{"formula": "Hf2Co6C", "sg": "Fm-3m", "xc": "DFT-r2SCAN", "bulk modulus [GPa]": 231}
{"formula": "beta-tellurium(IV) oxide", "sg": "Pbca, no. 61", "case": "under an applied pressure of 2 GPa", "xc": "HSE06+D3", "computed energy gap [eV]": 3.30, "experiment": "TeO2 (Pbca) at ambient pressure: optical gap = 3.7 eV (optical absorption)"}
{"formula": "Al₂PbZrO₆", "sg": "R3, no. 146", "case": "ordered, space group R3, 50% unlike pairs", "xc": "SevenNet-l3i5 (machine-learned potential)", "cell volume per atom [Å^3/atom]": 11.7}
{"formula": "Cd2MgWO6", "sg": "P21/c", "xc": "DFT-PBEsol", "conduction-band effective mass [m_e]": 0.76}
{"formula": "WCoGe", "sg": "Pnma, no. 62", "xc": "MACE-MPA-0 (machine-learned potential)", "remark": "without LO-TO splitting", "maximum zone-center phonon frequency (no LO-TO splitting) [1/cm]": 283}
{"formula": "Y₄AsSb₂Se", "sg": "Cmmm, no. 65", "xc": "HISS", "computed energy gap [eV]": 0.00}
{"formula": "ordered Sr₀.₂₅Ca₀.₇₅Au", "sg": "P3m1, no. 156", "xc": "DFT-r2SCAN", "elastic stiffness constant C33 [GPa]": 28.73, "elastic stiffness constant C44 [GPa]": 8.57, "ν (Hill average)": 0.413, "longitudinal wave velocity of the polycrystalline aggregate [km/s]": 2.402, "transverse sound velocity vt of the polycrystalline aggregate [km/s]": 0.923, "Debye temperature (elastic) [K]": 99.69}
{"formula": "Ru4CoAl3", "sg": "P4/mmm", "xc": "DFT-PBEsol", "remark": "not the ground state", "formation energy from the elements [eV/atom]": -0.38}
{"formula": "RuCo₂Ni₂", "sg": "C2/m, no. 12", "xc": "DFT-PBEsol", "cell volume per atom [Å^3/atom]": 11.0}
{"formula": "K₂CdGeSe₃S", "sg": "Cmc2₁, no. 36", "xc": "DFT-PBEsol", "conduction-band effective mass [m_e]": 0.47}
{"formula": "Mn3Co2IrSi6", "sg": "C2/m", "xc": "DFT-HSE06", "computed energy gap [eV]": 0.00}
{"formula": "Ti₄Mo", "sg": "I4/m, no. 87", "case": "ε_[100] = +0.5%, uniaxial", "xc": "EAM (force field)", "E_strained − E_unstrained [meV/atom]": 0.111, "uniaxial stress (+ tensile, − compressive) [GPa]": 0.411}